spinel cobalt ferrite, double counting: following, kelvin: 600 by PBEsol+DMFT at 600 K, paramagnetic => gap of the paramagnet by DMFT 4.3 eV, paramagnet's largest lasting local moment along one axis by DMFT 4.7 μB, largest instantaneous local moment along one axis by DMFT 4.76 μB
Gd3AgO5 (R3m) by r²SCAN+rVV10 => volume 15.7 Å³/atom
orthorhombic Fe(OH)2F (C222_1) by r2SCAN meta-GGA => largest atomic moment 3.79 μB, magnetisation 0.00 T, lead of parallel spins over the best other order -194 meV per magnetic atom
orthorhombic magnesium tetraborate (Pmn2_1) by r2SCAN meta-GGA => magnetic moment 0.00 μB/atom
trigonal Ba2CrRuO6 (P-3m1) by r²SCAN+U => volume 14.3 Å³/atom
trigonal CrMoCl6 (P-31m) by r²SCAN+U+rVV10 => theoretical least direct gap 2.98 eV
triclinic ZnIn3AsSe4 (P1) by r2SCAN meta-GGA => density 5.28 g/cm³, energy above competing phases 4 meV/atom, cohesive energy 3.08 eV/atom
CaPbFe2O6 (R32) by r²SCAN+rVV10 => density 6.91 g/cm³, energy above competing phases 39 meV/atom, cohesive energy 5.08 eV/atom
AuBr (P42/ncm) by r²SCAN+rVV10 => magnetic moment 0.00 μB/atom
orthorhombic Na3CoO4 (Pmn2_1) by r2SCAN meta-GGA => formation energy -1.36 eV/atom
orthorhombic Swarts reagent (Pnma) by r²SCAN+D4 => volume 15.7 Å³/atom [measured: SbF3 (Ama2): volume = 16.76 Å³/atom (diffraction)]
CsLiAs2O6 (P1) by r2SCAN meta-GGA => theoretical band gap 4.09 eV
cubic Sc3In by GGA-PBE => formation energy -0.29 eV/atom
cubic Fe2VSi (Fm-3m) by r2SCAN meta-GGA => bulk modulus 209 GPa
orthorhombic RaPbO3 (Imma) by r2SCAN meta-GGA => density 9.79 g/cm³, energy above competing phases -28 meV/atom, cohesive energy 4.41 eV/atom, states at Fermi level 0.04 per eV per atom
hexagonal lithium hexafluoroaurate (P6_3/m) by r2SCAN meta-GGA => formation energy -1.61 eV/atom